In the lab, unstrained Mo3Te4 (hR15, R-3) shows a band gap of 0 eV (a metal, no gap).
Task: estimate the r2SCAN+D3(BJ)-ATM result for Chevrel-phase Mo3Te4 (uniaxial [0001] strain of +1%).
Answer: computed bandgap 0.00 eV

Q: What does HSE12s give for Al5Ni2Ti (space group No. 10)?
A: The computed bandgap is 0.00 eV.

Task: estimate the r2SCAN+D3(BJ)-ATM result for In3O2Y6 (space group No. 139) (under biaxial strain of +2.4% in the (001) plane, other dimensions fixed).
Answer: computed bandgap 0.00 eV

Q: What does r2SCAN-L give for Cu2MgPd3 (space group No. 164) ((10-10) plane strained biaxially by +4.5%)?
A: The computed bandgap is 0.00 eV.

Task: estimate the PBEsol+DMFT result for Al2B2FeMn2 (space group No. 65).
Answer: computed bandgap 0.00 eV

Q: What does optPBE-vdW give for AgCu4CoSn2 (space group Pmm2) (+1% biaxial strain in the (010) plane)?
A: The computed bandgap is 0.00 eV.

Experiment gives Pt3In (Pm-3m) a band gap of 0 eV (Cu3Au type, a metal, no gap).
Task: estimate the HSE result for L12 Pt3In (space group Pm-3m).
Answer: computed bandgap 0.00 eV

Task: estimate the LDA result for MgCu7O8 (space group Cm).
Answer: computed bandgap 0.00 eV

Task: estimate the GGA-PBEsol result for Co2Cu3Pt3 (space group No. 6).
Answer: computed bandgap 0.00 eV

Q: What does LDA give for Al6S3Se2Te (space group No. 156) (fixed Ga6TeSe2S3 cell) (remark: doubtful: the gap is so narrow that the bands may be crossed or inverted)?
A: The computed bandgap is 0.14 eV.

Q: What does HSE give for Al3Cu2Ir2 (space group No. 107) (fixed Co2Cu2Al3 cell)?
A: The computed bandgap is 0.00 eV.

Task: estimate the LDA result for PdTaTe4 (space group No. 8) ((100) plane strained biaxially by -1%).
Answer: computed bandgap 0.00 eV

Q: What does HISS give for Mo2W5 (space group R-3m) (on the lattice of Ta2W5)?
A: The computed bandgap is 0.00 eV.

Q: What does TPSS give for CuInNi2 (space group No. 123)?
A: The computed bandgap is 0.00 eV.

Task: estimate the r2SCANh result for Bi2CsNbSe6 (space group No. 12).
Answer: computed bandgap 1.27 eV

Task: estimate the rVV10 result for LuRu2GaC (space group Cmcm).
Answer: computed bandgap 0.00 eV

When unstrained AlP (F-43m) is measured, the band gap is 2.45 eV (300 K, indirect absorption edge).
Q: What does SCAN give for AlP (space group No. 216) (fixed AlAs cell)?
A: The computed bandgap is 2.09 eV.

Task: estimate the r²SCAN result for B2 AlIr (space group No. 221) (under biaxial strain of +1.5% in the (111) plane, other dimensions fixed).
Answer: computed bandgap 0.00 eV

Q: What does HSE give for BeGe2N4Zn (space group No. 39)?
A: The computed bandgap is 3.49 eV.

Task: estimate the r²SCAN result for C5HfMoTi3 (space group No. 160).
Answer: computed bandgap 0.00 eV

Q: What does rVV10 give for HfSe2Te2Zr (space group No. 12)?
A: The computed bandgap is 0.00 eV.

Q: What does HSE06+D3 give for C14H14N4O4 (space group No. 2)?
A: The computed bandgap is 3.17 eV.

Task: estimate the N12-SX result for C5H4N2O3S2 (space group No. 2).
Answer: computed bandgap 3.11 eV

Q: What does HSE06@PBE give for Al4CO4 (space group Cmc21) (+1.5% uniaxial strain along [001])?
A: The computed bandgap is 5.06 eV.